DFT results

Compound	Space group	observed	Theory	Remark	Result
NiTeO3	Pnma, #62	-	HSE06 hybrid DFT	-	highest vibration at Γ, without the longitudinal shift, in HSE06 719 cm⁻¹; scattering efficiency of the strongest Raman line above 50 cm⁻¹ in HSE06 853.4 10⁻⁹ per cm and steradian; scattering efficiency of all the Raman lines above 50 cm⁻¹, longitudinal ones aside, in HSE06 2087.6 10⁻⁹ per cm and steradian; share of the strongest Raman line in the spectrum's area, in HSE06 41 %; frequency of the strongest Raman line in HSE06 657 cm⁻¹
SrCu3Mn4O12	Im-3	-	HSE06 hybrid DFT	-	highest vibration at Γ, without the longitudinal shift, in HSE06 703 cm⁻¹; strength of the strongest infrared line in HSE06 12895 km/mol per formula unit; strength per volume of all the infrared lines in HSE06 153.22 km/mol per Å³; share of the strongest infrared line in the strength of all, in HSE06 45 %; frequency of the strongest infrared line in HSE06 307 cm⁻¹
Ag2SiTeS2	Cmc2_1, #36	-	HSE06+D3	-	highest vibration at Γ, without the longitudinal shift, in HSE06 580 cm⁻¹; share of the strongest infrared line in the strength of all, in HSE06 34 %; strength of the strongest infrared line in HSE06 582 km/mol per formula unit; strength per volume of all the infrared lines in HSE06 12.41 km/mol per Å³; frequency of the strongest infrared line in HSE06 579 cm⁻¹
MgCr2Se4	Fd-3m, #227	-	HSE06 hybrid DFT	-	highest vibration at Γ, without the longitudinal shift, in HSE06 296 cm⁻¹; strength of the strongest infrared line in HSE06 1102 km/mol per formula unit; strength per volume of all the infrared lines in HSE06 10.01 km/mol per Å³; share of the strongest infrared line in the strength of all, in HSE06 72 %; frequency of the strongest infrared line in HSE06 283 cm⁻¹
MoSe2	R3m	MoSe2 (2H, P63/mmc): highest zone-centre phonon 353 cm⁻¹ (few layers, film, 2 layers, 300 K, confocal Raman)	HSE06+D3	-	highest vibration at Γ, without the longitudinal shift, in HSE06 375 cm⁻¹; scattering efficiency of the strongest Raman line above 50 cm⁻¹ in HSE06 7426.8 10⁻⁹ per cm and steradian; share of the strongest Raman line in the spectrum's area, in HSE06 82 %; scattering efficiency of all the Raman lines above 50 cm⁻¹, longitudinal ones aside, in HSE06 9081.4 10⁻⁹ per cm and steradian; frequency of the strongest Raman line in HSE06 265 cm⁻¹
Tl3P11	Cm, #8	-	HSE06 hybrid DFT	relaxed again to a c axis 17% longer than its try's	highest vibration at Γ, without the longitudinal shift, in HSE06 494 cm⁻¹; strongest Raman line between 150 and 450 cm⁻¹ in HSE06 398 cm⁻¹
ZnS	P6222	ZnS (F-43m): highest zone-centre phonon 277 cm⁻¹ (Raman scattering at room temperature)	HSE06+D3	-	highest vibration at Γ, without the longitudinal shift, in HSE06 351 cm⁻¹; scattering efficiency of the strongest Raman line above 50 cm⁻¹ in HSE06 107.4 10⁻⁹ per cm and steradian; share of the strongest Raman line in the spectrum's area, in HSE06 49 %; scattering efficiency of all the Raman lines above 50 cm⁻¹, longitudinal ones aside, in HSE06 217.8 10⁻⁹ per cm and steradian
Hf3TiO8	I-42m, #121	-	HSE06 hybrid DFT	-	highest vibration at Γ, without the longitudinal shift, in HSE06 768 cm⁻¹; scattering efficiency of the strongest Raman line above 50 cm⁻¹ in HSE06 192.0 10⁻⁹ per cm and steradian; scattering efficiency of all the Raman lines above 50 cm⁻¹, longitudinal ones aside, in HSE06 778.3 10⁻⁹ per cm and steradian; share of the strongest Raman line in the spectrum's area, in HSE06 25 %
Mg3WO6	R-3	-	HSE06 hybrid DFT	-	highest vibration at Γ, without the longitudinal shift, in HSE06 878 cm⁻¹; strength of the strongest infrared line in HSE06 2192 km/mol per formula unit; strength per volume of all the infrared lines in HSE06 88.99 km/mol per Å³; share of the strongest infrared line in the strength of all, in HSE06 23 %
stannite CuZn2GaSe4	I-42m	-	HSE06 hybrid DFT	-	highest vibration at Γ, without the longitudinal shift, in HSE06 245 cm⁻¹; strength of the strongest infrared line in HSE06 448 km/mol per formula unit; strength per volume of all the infrared lines in HSE06 7.28 km/mol per Å³; share of the strongest infrared line in the strength of all, in HSE06 34 %; frequency of the strongest infrared line in HSE06 208 cm⁻¹
HgO	P3221	-	HSE06+D3	-	highest vibration at Γ, without the longitudinal shift, in HSE06 629 cm⁻¹; share of the strongest infrared line in the strength of all, in HSE06 48 %; strength of the strongest infrared line in HSE06 374 km/mol per formula unit; strength per volume of all the infrared lines in HSE06 24.10 km/mol per Å³; frequency of the strongest infrared line in HSE06 601 cm⁻¹
perovskite ScVO3	-	-	HSE06 hybrid DFT	-	highest vibration at Γ, without the longitudinal shift, in HSE06 724 cm⁻¹; strength of the strongest infrared line in HSE06 863 km/mol per formula unit; strength per volume of all the infrared lines in HSE06 103.41 km/mol per Å³; share of the strongest infrared line in the strength of all, in HSE06 16 %
FeIrO4	I4_1md, #109	-	HSE06 hybrid DFT	-	highest vibration at Γ, without the longitudinal shift, in HSE06 781 cm⁻¹
Li5Cu2Fe5O12	C2	-	HSE06 hybrid DFT	-	highest vibration at Γ, without the longitudinal shift, in HSE06 669 cm⁻¹; strength of the strongest infrared line in HSE06 2564 km/mol per formula unit; strength per volume of all the infrared lines in HSE06 87.43 km/mol per Å³; share of the strongest infrared line in the strength of all, in HSE06 13 %
spinel ZnSc2O4	-	-	HSE06 hybrid DFT	-	highest vibration at Γ, without the longitudinal shift, in HSE06 639 cm⁻¹; strength of the strongest infrared line in HSE06 4672 km/mol per formula unit; strength per volume of all the infrared lines in HSE06 73.90 km/mol per Å³; share of the strongest infrared line in the strength of all, in HSE06 76 %; frequency of the strongest infrared line in HSE06 337 cm⁻¹
YInSe3	Cmc2_1, #36	-	HSE06+D3	-	highest vibration at Γ, without the longitudinal shift, in HSE06 235 cm⁻¹; share of the strongest infrared line in the strength of all, in HSE06 26 %; strength of the strongest infrared line in HSE06 337 km/mol per formula unit; strength per volume of all the infrared lines in HSE06 9.88 km/mol per Å³; frequency of the strongest infrared line in HSE06 170 cm⁻¹